Pb2SnNbO6 in P4/mmm / SevenNet-l3i5 (machine-learned potential) / ΔH_f -1.64 eV per atom
Cr3SnO8 in C2/m, at 6 GPa / GGA-PBEsol / cell volume per atom 9.8 Å^3/atom
CuSb2GaSe5 in P3m1 / LDA / average DOS within approximately ±0.2 eV of the Fermi level 0.207 states/eV per atom
SrCaZr2O6 in Fm-3m / r²SCAN / ρ_calc 4.787 g/cm3 / mean nearest-neighbour distance 2.236 Å / length of lattice vector a 8.260 Å / avg. NN distance at the Zr site (6 neighbors) 2.065 Å
W2MoS6, sheet, +0.5% biaxial strain in its plane / GGA-PBE / EA 4.17 eV
Sb4S3SeTe2, 2D slab, uniaxial strain ε_xx = +2%, x ∥ shortest lattice vector / LDA (remark: doubtful) / EA 4.78 eV
double perovskite Sr2MgWO6 in I4/m / GGA-PBE / ΔH_f -2.77 eV per atom
Li2HOI in Pnma / GGA-PBEsol / cell volume per atom 18.7 Å^3/atom; vs experiment: volume 19.12 Å³/atom (diffraction)
K2Hg3Ge2Se8 in C2 / PET-OMat-S (machine-learned potential) (remark: without LO-TO splitting) / ω_max(Γ) 276 cm^-1
cubic ZrO2, P = 12 GPa / GGA-PBEsol / length of lattice vector a 4.982 Å / ρ_calc 6.620 g/cm3 / mean nearest-neighbour distance 2.157 Å / minimum first-shell coordination distance d_min of Zr 2.157 Å / maximum distance from Zr to its first-shell neighbors 2.157 Å / volume change -4.212 %; vs experiment: ZrO2 (cubic, Fm-3m) at ambient pressure: density 5.89 g/cm³ (single crystal, synthetic gem cubic zirconia); ZrO2 (fluorite, Fm-3m) at ambient pressure: a = 5.08 Å
Ta2SiGe in Pmm2, +0.5% uniaxial strain along [010] / r²SCAN / average DOS within approximately ±0.2 eV of the Fermi level 0.336 states/eV per atom / Fermi velocity averaged over the Fermi surface 7.319 10⁵ m/s / ΔE vs. the undeformed cell 0.213 meV per atom / applied uniaxial stress (σ > 0 for tension) 0.852 GPa
Zr3MoN4 in Cmmm, +0.75% uniaxial strain along [010] / PET-OMAD-S (machine-learned potential) / cell volume per atom 11.3 Å^3/atom